[GGA-PBEsol] Co1 O2 Zn1 (P3m1, trigonal), biaxial ε_∥ = -2.4%, (0001) plane: calculated band gap = 0.00 eV
[HSE] WSeTe (P-3m1), P-3m1 order with 10% unlike pairs: calculated band gap = 0.95 eV
[GGA-PBE] Cr1 Mo2 N6 Ta3 (P3m1, trigonal), (0001) plane strained biaxially by +1%, remaining dimensions unchanged: calculated band gap = 0.00 eV
[r²SCAN] B2 Fe1 Ni1 (Amm2, orthorhombic): calculated band gap = 0.00 eV
[HSE] alpha-GeTe (R3m): calculated band gap = 0.83 eV; vs expt.: optical gap 0.8 eV (crystalline, approximate absorption edge, probably Burstein-shifted above the true gap)
[GGA-PBE] Al1 Ga5 P6 (Cm, monoclinic), biaxial ε_∥ = -2%, (001) plane: calculated band gap = 1.40 eV
[GGA-PBE] HfZrGe2O8 (I-4), -2.25% biaxial strain in the (001) plane: calculated band gap = 4.06 eV
[GGA-PBE] Al2 Mo1 (Cmmm, orthorhombic): calculated band gap = 0.00 eV; vs expt.: Al2 Mo1 (phase not stated): band gap 0 eV (metallic, no gap)
[LDA (VWN)] B4 W1 (Immm, orthorhombic), biaxial ε_∥ = -1.5%, (001) plane: calculated band gap = 0.00 eV
[GGA-PBEsol] Cr4S3OBr4, sheet, +0.5% biaxial strain in its plane: calculated band gap = 0.29 eV
[LDA (VWN)] Hf1 S1 Se1 (P2/m, monoclinic), biaxial ε_∥ = +2.25%, (100) plane: calculated band gap = 0.34 eV
[PBE0] Ga3 In1 N4 (P3m1, trigonal): calculated band gap = 2.52 eV; vs expt.: Ga3 In1 N4 (alloy, P63mc): band gap 2.55 eV (film, 105 nm, 295 K, optical transmission)
[GLLB-SC] Al2 P1 Sb1 (R3m, rhombohedral), biaxial ε_∥ = -1%, (101̄0) plane: calculated band gap = 1.00 eV
[GGA-PBEsol] TiSe2 (P42/nmc), at 2 GPa: calculated band gap = 0.00 eV; vs expt.: TiSe2 (1T, normal state (1x1x1), P-3m1) at ambient pressure: band gap 0.07 eV (300 K, earlier equilibrium experiments)
[GGA-PBEsol] Si1 Sn1 (P6₃mc, hexagonal) (remark: doubtful: the gap is so narrow that the bands may be crossed or inverted): calculated band gap = 0.12 eV
[r²SCAN] HfZr2Ti2N5 (R3m), +2.4% biaxial strain in the (0001) plane: calculated band gap = 0.00 eV
[PBEsol+D3(BJ)] As2 Ga5 P2 Sb1 (Cm, monoclinic), biaxial ε_∥ = -4.5%, (001) plane: calculated band gap = 0.20 eV
[HSE06@PBE] As1 F6 Rb1 (R3̄, rhombohedral), at p = 3 GPa: calculated band gap = 7.47 eV
[PBE0@PBE] Ca4 Hf1 N4 (P1̄, triclinic), (100) plane strained biaxially by +2%, remaining dimensions unchanged: calculated band gap = 2.77 eV
[HSE06@PBE] 8H-SiC, biaxial ε_∥ = -1.5%, (0001) plane: calculated band gap = 2.63 eV; vs expt.: unstrained SiC (8H, P63mc): band gap 2.86 eV (indirect, exciton gap)
[rSCAN] Fe1 O6 Pb2 Ta1 (Pmm2, orthorhombic), biaxial ε_∥ = +2%, (010) plane (remark: not the ground state; doubtful: the gap is so narrow that the bands may be crossed or inverted): calculated band gap = 0.12 eV
[HSE06@PBE] Ga3Al5N8 (Cm), -1.5% biaxial strain in the (001) plane, other dimensions held: calculated band gap = 4.84 eV
[r2SCAN+D3(BJ)] Mo3 S8 Sn1 (P6̄m2, hexagonal), (0001) plane strained biaxially by +1%, remaining dimensions unchanged: calculated band gap = 0.17 eV
[GGA-PBE] Al1 As3 Ga2 (C222₁, orthorhombic): calculated band gap = 0.68 eV
[GGA-PBEsol] Au1 Nb1 (P4/nmm, tetragonal): calculated band gap = 0.00 eV
[RPBE] Al2 As1 P1 (R3m, rhombohedral), uniaxial strain ∥ [112̄0]: +0.75%: calculated band gap = 1.46 eV
[LDA+SOC] WReTe4 (P-6m2): calculated band gap = 0.00 eV
[GGA-PBE] As1 In1 S2 Te1 (Imm2, orthorhombic), constrained to the ScInS₂Te lattice: calculated band gap = 0.57 eV
[GGA-PBE] Pb1 Sn1 (R3̄m, rhombohedral), biaxial ε_∥ = -3%, (101̄0) plane: calculated band gap = 0.00 eV
[r²SCAN] Cs1 O8 P2 Sb1 (P3̄, trigonal), uniaxial strain ∥ [0001]: -0.8%: calculated band gap = 3.73 eV
[r²SCAN] Mo1 N1 Ti1 (I4̄m2, tetragonal), biaxial ε_∥ = +1.6%, (001) plane: calculated band gap = 0.00 eV
[r²SCAN] Ag2 Ba1 O2 (I4₁/amd, tetragonal): calculated band gap = 2.17 eV